1. trigonal Sn$_{2}$GeSi$_{9}$ (P3m1), uniaxially strained by -1.2% along [0001]: LAK average volume per atom 22.9 Å³ per atom
2. rhombohedral ZrTeH$_{2}$ (R3m): RPA@r2SCAN formation energy -0.64 eV per atom
3. tetragonal platinum palladium silicide (PtPdSi$_{4}$) (P4/mmm): DFT-PBEsol near-Fermi-level density of states (DOS, window half-width ≈ 0.2 eV) 0.309 states/eV per atom
4. tetragonal Ti$_{2}$SnAsTe$_{2}$ (P$\bar{4}$m2): DFT (LDA) (remark: without LO-TO splitting) highest phonon wavenumber at q = 0 (without LO–TO splitting) 266 cm^-1
5. monoclinic Ge$_{3}$O$_{4}$ (P2$_{1}$/c): optB88-vdW (remark: without LO-TO splitting) highest phonon wavenumber at q = 0 (without LO–TO splitting) 728 cm^-1
6. monoclinic Si$_{2}$Se$_{3}$S (C2): DFT (r2SCAN) formation energy -0.56 eV per atom
7. orthorhombic tungsten titanium silicide (WTiSi) (Pmmn): DFT (r2SCAN) near-Fermi-level density of states (DOS, window half-width ≈ 0.2 eV) 0.492 states/eV per atom, ħω_p (directional average) 3.382 eV, mean ρ$_{0}$ × λ over crystal directions 16.88 10⁻¹⁶ Ω m²
8. tetragonal calcium cadmium oxide (CaCdO$_{2}$) (P4/mmm): GW (G0W0 from r2SCAN) calculated direct gap E$_{g}$,dir 2.685 eV [observed: Cd0.5Ca0.5O (alloy, Fm-3m): optical gap = 2.83 eV]